SevenNet-l3i5+D3(BJ) (machine-learned potential) run on C24H16N2 (space group P21/c) finished: V/N = 9.0 Å^3/atom [measured: volume 9.37 Å³/atom (113 K, diffraction)]
r2SCAN run on Zn2AuGaSe4 (space group I-42m) finished: V/N = 23.6 Å^3/atom
PBEsol run on Cd2Hg2S3Se (space group Pm), (010)-plane biaxial strain: -0.75% finished: V/N = 25.7 Å^3/atom
PET-OMat-S (machine-learned potential) run on Mn3Pt7 (space group C2/m) finished: V/N = 15.1 Å^3/atom
r2SCAN run on In5GaAlP7 (space group R3m), (0001)-plane biaxial strain: -2.4% finished: V/N = 23.3 Å^3/atom
PBEsol run on α-boric oxide finished: V/N = 9.1 Å^3/atom [measured: volume 9.05 Å³/atom (diffraction)]
MS1 run on SrBi2O6 (space group P-31m), +2% uniaxial strain along [11-20] finished: V/N = 16.5 Å^3/atom [measured: unstrained SrBi2O6 (P-31m): volume 15.77 Å³/atom (diffraction)]
HSE06+D3(BJ) run on TaWSSe3 (space group P-3m1) finished: V/N = 19.2 Å^3/atom